At the DFT (r2SCAN) level, Y3TiO (Pm-3m) shows a volume of 22.5 Å³/atom. At the SCAN+rVV10 level, CdSe (Fm-3m) shows a volume of 22.7 Å³/atom. In the lab, CdSe (P63mc) shows a volume of 28.05 Å³/atom (diffraction). According to MACE-MPA-0 (machine-learned potential), Sn2Cd3S3Se2 (Imm2) has a volume of 30.8 Å³/atom. At the r2SCAN+D3(BJ) level, NbWMoSe6 (Cm) (at 1 GPa) shows a volume of 20.4 Å³/atom. At the PET-OMAD-S (machine-learned potential) level, Mg4In4Ga (Cm) shows a volume of 22.3 Å³/atom. According to hybrid DFT (HSE06), MoMnFeGa (F-43m) has a volume of 12.2 Å³/atom. According to DFT (r2SCAN), Ca6SiGe5 (C2) has a volume of 24.5 Å³/atom. According to PET-OMat-S (machine-learned potential), BiCrO3 (R3c) (remark: not the ground state) has a volume of 12.5 Å³/atom. When BiCrO3 (C2/c) is measured, the volume is 11.77 Å³/atom (80 K, diffraction).